First-principles data

GGA-PBEsol predicts that BaCaF2Cl2 (R-3m, #166) has an electron effective mass m* of 1.00 m₀.

r2SCAN+rVV10 predicts that Ga2TeSe (P63mc, #186) ((0001)-plane biaxial strain: -3%) (remark: without LO-TO splitting) has a top zone-centre optical mode of 306 cm^-1.

GGA-PBEsol predicts that HfZr3O8 (Pmm2, #25) (-1% strain applied along the [010] axis) has a volume of 11 Å³ per atom.

MACE-MPA-0 (machine-learned potential) gives TiNb3Li4 (Im-3m, #229) ((111)-plane biaxial strain: -3%) (remark: without LO-TO splitting) a top zone-centre optical mode of 502 cm^-1.

MACE-MPA-0 (machine-learned potential) gives NiAs-type NiBi (P63/mmc) a volume of 20 Å³ per atom.

HSE03 gives a two-dimensional crystal of WHfSe4 a computed VBM–CBM gap of 0.0 eV.

GGA-PBE gives MgZn2Se3 (P3m1, #156) a volume of 25 Å³ per atom.

GGA-PBE gives LiPdCu (Imma, #74) (remark: doubtful) a b lattice parameter of 5.364 Å.

WC predicts that SrPbHf2O6 (Pmm2, #25) has an electron effective mass m* of 0.67 m₀.

GGA-PBEsol predicts that LaZn (Pm-3m, #221) has a theoretical density of 6.753 g/cm3, an average nearest-neighbour interatomic distance of 3.195 Å, a unit-cell parameter a of 3.690 Å and an avg. NN distance at the Zn site (8 neighbors) of 3.195 Å. In experiments on it, a = 3.76 Å (B2).

SevenNet-0 (machine-learned potential) gives Cs3ZnBr5 (I4/mcm) a ΔE_f of -1.7 eV atom⁻¹.

MACE-MPA-0 (machine-learned potential) gives Ag2Se (Cmce, #64) a ΔE_f of 0.0 eV atom⁻¹. In experiments on Ag2Se (P212121), the formation enthalpy is -38 kJ/mol (298 K).

r2SCAN+D3(BJ) gives a two-dimensional crystal of Bi2Te2Se an electron affinity of 4.4 eV.

r2SCAN+rVV10 gives WZ AlAs (remark: without LO-TO splitting) a top zone-centre optical mode of 366 cm^-1. In the lab, AlAs (zinc blende, F-43m) shows a highest zone-centre phonon of 363 cm⁻¹ (Raman).

r²SCAN gives K3FeF6 (Fm-3m, #225) a total magnetic moment per atom of 0.5 Bohr magnetons per atom.

r2SCANh gives HfZrTi2O8 (Imm2, #44) a computed E_g (direct) of 3.856 eV.

MACE-MPA-0 (machine-learned potential) predicts that TaNbN2 (P-3m1) has a polycrystalline shear modulus in the Voigt-Reuss-Hill approximation of 177.0 GPa, an aggregate Young's modulus Y (VRH) of 453.0 GPa, a second-order elastic constant C11 of 635.4 GPa, a second-order elastic constant C12 of 241.0 GPa, a second-order elastic constant C13 of 207.8 GPa and a second-order elastic constant C33 of 518.4 GPa.

GGA-PBE gives Pb3SeTe2 (C2/m) (C2/m order) (remark: doubtful: it includes the strain energy of another functional's geometry) an energy relative to the Immm ordering of -3.684 meV atom⁻¹.

Stillinger-Weber (force field) predicts that Cd5HgS6 (P3m1, #156) has a volume of 25 Å³ per atom.

GFN1-xTB (tight binding) gives Ga2AlP3 (P3m1, #156) a volume of 22 Å³ per atom.

AM05 predicts that RbFe2Se3 (Cmcm, #63) (constrained to the CsFe2Se3 lattice) has a D(E) averaged from about 0.4 eV below to about 0.4 eV above E_F of 0.780 states/eV per atom, a degree of spin polarisation around E_F of 19.75 % and a max. atomic spin moment m_s of 2.585 Bohr magnetons.

GGA-PBEsol predicts that InLi7O4 (Pmmm) has a volume of 11 Å³ per atom.

PBE+D3(BJ) gives ZnSnO2 (I4mm) an electron effective mass m* of 0.24 m₀.

GGA-PBE gives FeNi6Al (P4/mmm, #123) a D(E) averaged from about 0.2 eV below to about 0.2 eV above E_F of 0.787 states/eV per atom, a degree of spin polarisation around E_F of -46.20 % and a max. atomic spin moment m_s of 2.861 Bohr magnetons.

GGA-PBEsol gives Ge2ScSb3Se8 (C222) a theoretical density of 5.692 g/cm3, an average nearest-neighbour interatomic distance of 2.735 Å, a unit-cell parameter a of 7.907 Å, a b lattice parameter of 11.07 Å, a c lattice constant of 7.916 Å and an avg. NN distance at the Sc site (6 neighbors) of 2.709 Å.

PBE+D3(BJ) gives PbCdI4 (P3m1, #156) a bulk modulus K of 15 GPa.

non-SCC DFTB+LJ (tight binding) gives a two-dimensional crystal of MoS2 (+1% uniaxial strain along the shortest lattice vector, other dimensions fixed) a hole eff. mass (directional harmonic avg.) of 0.663 m₀, an E_strained − E_unstrained of 1.500 meV atom⁻¹ and a uniaxial stress as force per unit width (positive for tension) of 1.543 N/m.

WC gives LiPdSn2 (Fm-3m, #225) a bulk modulus K of 79 GPa.

LDA gives Y2Ga2AlInN6 (P1) (-1.5% uniaxial strain along [001]) a unit-cell parameter a of 5.263 Å, a b lattice parameter of 5.920 Å, a c lattice constant of 5.845 Å, a theoretical density of 5.670 g/cm3, an average nearest-neighbour interatomic distance of 1.972 Å and a minimum first-shell distance around Y of 2.206 Å.

r²SCAN gives Ba3Cr2O6 (I4/mmm) a max. atomic spin moment m_s of 2.830 Bohr magnetons.

GGA-PBEsol gives TaMoC2 (R-3m, #166) ((10-10)-plane biaxial strain: +3.6%) a computed VBM–CBM gap of 0.0 eV.

PET-OMAD-S (machine-learned potential) gives Pt2Mo-type VNi2 (Immm, #71) (+3% strain applied along the [100] axis) a volume of 11 Å³ per atom. In experiments on unstrained VNi2 (Immm), the volume is 11.57 Å³/atom (diffraction).